With r2SCAN, we obtain for calcium nitride (R32) (remark: without LO-TO splitting) a top zone-centre optical mode of 393 cm⁻¹.

Calculations on CrCuNi2O6 (P-1) with r²SCAN+U yield an atomic volume of 11 Å^3/atom.

With r2SCAN, we obtain for LiPSr (Pnma) a r2SCAN-calculated ε_inf of 7.07.

With r2SCAN, we obtain for Al2Mn5Si3 (Pmmm) a max. atomic moment of 2.96 Bohr magnetons, a magnetization of 0.00 T, a Fermi-level spin polarization magnitude of 0.00 % and an energetic preference for ferromagnetism over the lowest-lying alternative ordering of -53.4 meV per magnetic atom.

Calculations on Co3NbP2 (Amm2) with r²SCAN+rVV10 yield an atomic volume of 12 Å^3/atom.

Calculations on Al4B10FeMn9Zn (Amm2) with r2SCAN yield a max. atomic moment of 2.56 Bohr magnetons, a magnetization of 0.00 T and a Fermi-level spin polarization magnitude of 0.00 %.

With r2SCAN, we obtain for CuYZn4 (P-6m2) a net spin moment of 0.0 Bohr magnetons per atom.

With r2SCAN, we obtain for Li4RhH4 (I4/m) a net spin moment of 0.0 Bohr magnetons per atom.

With r²SCAN+U, we obtain for NiO3SrZn (Pmc2_1) a heat of formation of -2.0 eV atom⁻¹.

Calculations on Co2Hf2N5Nb (C2/m) with r2SCAN yield a max. atomic moment of 1.89 Bohr magnetons, a magnetization of 0.00 T and an energetic preference for ferromagnetism over the lowest-lying alternative ordering of -39 meV per magnetic atom.

Calculations on MgO16Ti3V9 (R-3m) with r²SCAN+U yield an atomic volume of 11 Å^3/atom.

With r2SCAN, we obtain for Mn2TiSi (I4/mmm) a heat of formation of -0.4 eV atom⁻¹.

With r2SCAN, we obtain for HfCrP (Pnma) a max. atomic moment of 2.40 Bohr magnetons, a magnetization of 0.00 T, a Fermi-level spin polarization magnitude of 0.00 % and an energetic preference for ferromagnetism over the lowest-lying alternative ordering of -170 meV per magnetic atom.

Calculations on NaIF6 (Fm-3m) with r2SCAN yield a net spin moment of 0.0 Bohr magnetons per atom.

With r2SCAN, we obtain for Cu2IrTi (Pnma) a net spin moment of 0.0 Bohr magnetons per atom.

Calculations on BaO4Zn3 (Pmn2_1) with r2SCAN yield an atomic volume of 14 Å^3/atom.

With r2SCAN, we obtain for C2Hf5 (P-3m1) a heat of formation of -0.6 eV atom⁻¹.

Calculations on AlRu3Sb4 (Pm) with r²SCAN+rVV10 yield a mass per unit volume of 8.79 g/cm^3, an energy above the convex hull of competing phases of 308 meV/atom, an E_coh per atom of 4.46 eV atom⁻¹ and a density of states at the Fermi level of 0.47 per eV per atom.

Calculations on AsB3FeK (I4/mmm) with r2SCAN yield a mass per unit volume of 4.01 g/cm^3, an energy above the convex hull of competing phases of 153 meV/atom, an E_coh per atom of 4.67 eV atom⁻¹ and a density of states at the Fermi level of 0.05 per eV per atom.

With r²SCAN+rVV10, we obtain for GaReI6 (P21/m) a heat of formation of -0.3 eV atom⁻¹.

With r²SCAN+rVV10, we obtain for O7RuY2 (P-1) a heat of formation of -2.2 eV atom⁻¹.

Calculations on Cr2InSi (P-1) with r2SCAN yield a heat of formation of -0.1 eV atom⁻¹.

With r²SCAN+rVV10, we obtain for AgGeSr2 (Amm2) a heat of formation of -0.4 eV atom⁻¹.

With r²SCAN+rVV10, we obtain for Cr2Mo2Te5 (P-1) an atomic volume of 25 Å^3/atom.

With r²SCAN+rVV10, we obtain for GeS6W2 (P2_1/c) a net spin moment of 0.0 Bohr magnetons per atom.

Calculations on Sc4Si (Cmcm) with r2SCAN (remark: the magnetic order is undecided) yield a net spin moment of 0.4 Bohr magnetons per atom.

With r2SCAN, we obtain for GeIrMn2 (P4/mmm) a heat of formation of -0.3 eV atom⁻¹.

Calculations on Cu3O6V (P-1) with r2SCAN yield a mass per unit volume of 5.02 g/cm^3, an energy above the convex hull of competing phases of 33 meV/atom and an E_coh per atom of 4.66 eV atom⁻¹.

Calculations on Ba3SiO (Pnma) with HSE06 yield a computed band gap Eg of 0.7 eV. When Ba3SiO (Pnma) is measured, the band gap is 0.62 eV (orthorhombic inverse perovskite, ceramic, 300 K, diffuse reflectance).

Calculations on BF3Mo2O3 (R32) with r2SCAN yield a heat of formation of -2.4 eV atom⁻¹.

Calculations on Al2MgSe4 (Cmmm) with r²SCAN+rVV10 yield an atomic volume of 23 Å^3/atom.

With r2SCAN, we obtain for the (10-10) surface of epsilon-NbN (P63/mmc) a surface energy per unit area of 1.4 J/m^2.